First-principles data

copper tin oxide CuSnO₂ (P4mm), -2.4% biaxial strain in the (001) plane by LDA -> mean magnitude of the group velocity on the Fermi surface 4.411 10⁵ m/s
BiSbCl (Cm) by PBE+D3(BJ) -> formation enthalpy -0.38 eV per atom
monoclinic dicopper tin trisulfide by r2SCAN -> formation enthalpy -0.43 eV per atom [measured: formation enthalpy = -264 kJ/mol (from its formation enthalpy from sulphides)]
hexagonal iron monotelluride (P6₃/mmc) by revTPSS -> DOS near EF (about ±0.2 eV) 0.983 states/eV per atom, mean magnitude of the group velocity on the Fermi surface 2.899 10⁵ m/s, spin polarisation of the electronic states near the Fermi level -35.61 %, largest on-site spin moment 2.089 μB [measured: FeTe (P4/nmm): ordered moment = 2.3 μB (for Fe, approximate)]